Crystal & Symmetry & Case & Theory & Remark & Result & experiment \\
\hline
Ge1 Si7 & P-43m & Vac_Si× defect (next to 1 Ge and 3 Si), 32-atom cell, Ge-rich & DFT (PBE) & - & defect formation enthalpy ΔH_f 3.5 eV & - \\
B1 Co4 Y1 & P6/mmm & Hf_Y defect (20-fold site), 1 in 6 & r2SCAN meta-GGA & doubtful: it includes the strain energy of another functional's geometry & substitutional energy 0.1 eV & - \\
Al4 Ga1 N5 & R3m & Sn_Ga defect, 1 in 4 & DFT (PBE) & doubtful: it includes the strain energy of another functional's geometry & substitutional energy 3.8 eV & - \\
Mo1 N2 W1 & Pmm2 & - & DFT-LDA & - & density of electronic states g(E) within roughly 0.2 eV on either side of the Fermi level 0.518 states/eV per atom & - \\
Hf2 O12 Sn1 Sr4 Zr1 & P2/m & - & r2SCAN meta-GGA & doubtful: it includes the strain energy of another functional's geometry & alloy formation enthalpy from the Pmna parent compounds Sr2HfZrO6 and Sr2HfSnO6 -5.895 meV per atom & - \\
(010)-oriented Ga1 Li2 surface & Cmcm & 18.7 Å film & SCAN & - & density of electronic states g(E) within roughly 0.2 eV on either side of the Fermi level 0.348 states/eV per atom & - \\
Ga2 In1 N4 Sc1 & P1 & - & DFT (PBEsol) & - & mass per unit volume 5.659 g cm⁻³; avg. NN distance r_NN 1.992 angstrom; a-axis length 6.301 angstrom; unit-cell edge length b 6.358 angstrom; unit-cell parameter c 6.636 angstrom; mean bond length at the In site for 4-fold coordination 2.137 angstrom & - \\
As1 P4 Sb3 & P1 & - & PBE+D3(BJ) & - & bulk modulus B_0 35 GPa & - \\
α-SnSe & Pnma & sheet, 1 layer & rev-vdW-DF2 & - & ionisation energy 4.5 eV & SnSe (orthorhombic (GeS-type, Pnma)): ionisation energy 4.92 eV ((100) face, XPS secondary cut-off) \\
Al1 N1 & - & nanosheet & HSE06 hybrid DFT & - & computed band-gap energy 4.1 eV & - \\
Se8 Sn3 Ti1 & P-3m1 & - & PBE+D3(BJ) & - & a-axis length 3.761 angstrom; unit-cell parameter c 23.83 angstrom & - \\
Ge1 S2 Se2 Sn1 & P2/m & nanosheet, 3 layers & PBE+D3(BJ) & - & energy of cleavage 0.4 J m-2 & - \\
monoclinic HfO2 & P21/c & (001) surface, 7.8 Å film & MS2 & doubtful: it includes the strain energy of another functional's geometry & surface energy 1.6 J m-2 & - \\
Hf3 S1 Se5 & R3 & nanosheet, 1 layer & r²SCAN+D3(BJ) & - & avg. NN distance r_NN 2.606 angstrom; thickness d from the bottommost to the topmost atom 3.131 angstrom; a-axis length 6.460 angstrom & - \\
fcc Pd & - & - & DFT-LDA & - & density of electronic states g(E) within roughly 0.2 eV on either side of the Fermi level 2.178 states/eV per atom; average band velocity magnitude at E_F 2.909 10⁵ m/s & - \\
NiCu3 & C2/m & (010) surface, 3.8 Å film & DFT (PBEsol) & - & total magnetic moment per atom 0.1 Bohr magnetons per atom & - \\
SrCaCrReO6 & F-43m & - & SCAN & doubtful: it includes the strain energy of another functional's geometry & formation energy -2.6 eV per atom & - \\
Co2 Pd1 & - & thin (110)-oriented layer, about 7 Å thick ({100} on the underlying cubic axes), with Ag for the outermost Pd & rVV10 & - & density of electronic states g(E) within roughly 0.2 eV on either side of the Fermi level 0.912 states/eV per atom; spin polarization P close to the Fermi level -65.32 %; max. atomic spin moment m_s 1.815 μ_B & - \\
(100)-oriented Al2 As2 Ga1 Sb1 surface & I-4m2 & 8.4 Å film & r2SCAN meta-GGA & - & avg. NN distance r_NN 2.478 angstrom; slab thickness between the outermost nuclei 6.826 angstrom; shortest interatomic distance d_min 2.425 angstrom & - \\
(100)-oriented Cu1 Hf1 Zr1 surface & I4mm & 7.9 Å film & DFT (PBEsol) & - & WF 3.7 eV & - \\
InSbTe3 & C2/m & sheet, 1 layer & PBE+D3(BJ) & - & WF 4.9 eV & - \\
Si4 Sn3 & Cm & - & revPBE & - & density of electronic states g(E) within roughly 0.4 eV on either side of the Fermi level 0.140 states/eV per atom & - \\
(010)-oriented Pb5 S4 Se1 surface & Immm & 8.9 Å film & revTPSS & - & ionisation energy 4.4 eV & - \\
Bi2 S3 Sb2 Se3 & Cm & - & r²SCAN+D3(BJ) & - & cell volume per atom 27 Å^3/atom & - \\
clausthalite (PbSe) & - & (001) surface, 12.4 Å film & MACE-MPA-0 (machine-learned potential) & - & surface energy 0.2 J m-2 & - \\
Hf3 S3 Se2 Te1 & C2/m & - & DFT-LDA & doubtful: it includes the strain energy of another functional's geometry & formation energy -1.5 eV per atom & - \\
YGa2Al3N6 & Cm & - & DFT (PBE) & - & a-axis length 11.84 angstrom; unit-cell edge length b 3.261 angstrom; unit-cell parameter c 7.766 angstrom & - \\
(11-20)-oriented Al1 N2 Sc1 surface & P-6m2 & 7.0 Å film & HSE06 hybrid DFT & - & ionisation energy 4.0 eV & - \\
tetragonal BaNi2As2 & I4/mmm & - & DFT (PBE) & - & density of electronic states g(E) within roughly 0.2 eV on either side of the Fermi level 0.753 states/eV per atom & - \\
CdI2-type SnSe2 & - & nanosheet, 3 layers & PBE+D3(BJ) & - & avg. NN distance r_NN 2.726 angstrom; thickness d from the bottommost to the topmost atom 15.24 angstrom; mean interlayer spacing ⟨d⟩ 6.027 angstrom & - \\
(11-20)-oriented In1 P3 Sb2 surface & P-6m2 & 4.6 Å film & PET-MAD-S 1.6 (machine-learned potential) & - & surface energy 0.3 J m-2 & - \\
(110)-oriented Mo1 Ru1 Si1 surface & F-43m & 4.1 Å film & PET-OMat-S (machine-learned potential) & - & surface energy 2.2 J m-2 & - \\